Calculated properties

| compound | symmetry | system | theory | average volume per atom [A^3/atom] | experiment |
|---|---|---|---|---|---|
| β-silicon nitride | P6$_3$/m | +1.5% uniaxial strain along [0001] | PET-OMAD-S+D3(BJ) (machine-learned potential) | 10.4 | unstrained Si3N4 (P63/m): volume = 10.40 Å³/atom (295 K, diffraction) |
| Sc2AlP3 | P-6m2 | at 5 GPa | r²SCAN | 17.5 | - |
| Sc$_2$GeSi | Amm2 | +0.5% biaxial strain in the (001) plane | GGA-PBEsol | 18.3 | - |
| Pd2GeIn | C222 | at 2.5 GPa | PET-MAD-S 1.6 (machine-learned potential) | 16.9 | - |
| Sc$_3$RuC$_4$ | Immm | - | DFT-LDA | 11.0 | volume = 11.51 Å³/atom (293 K, diffraction) |
| Pb$_2$TiSnO$_6$ | Pmm2 | +2.4% biaxial strain in the (001) plane | SevenNet-0 (machine-learned potential) | 14.0 | - |
| fluorite-type SrCl2 | Fm-3m | - | r²SCAN | 28.5 | volume = 28.23 Å³/atom (diffraction) |
| Ni$_3$Al$_4$ | C2/m | -2.4% biaxial strain in the (100) plane | GGA-PBEsol | 13.8 | - |
| In$_2$HfZrSi$_2$ | P$\bar{3}$m1 | at 8 GPa | PET-OMAD-S (machine-learned potential) | 17.6 | - |
| YGa$_2$ | P6/mmm | +3% uniaxial strain along [0001] | r²SCAN | 21.3 | unstrained YGa2 (P6/mmm): volume = 21.10 Å³/atom (diffraction) |
| Sc2InN3 | P-3m1 | - | DFT-LDA | 11.3 | - |
| zinc thiogallate (ZnGa$_2$S$_4$) | Fd$\bar{3}$m | - | PET-OMAD-S+D3(BJ) (machine-learned potential) | 17.8 | - |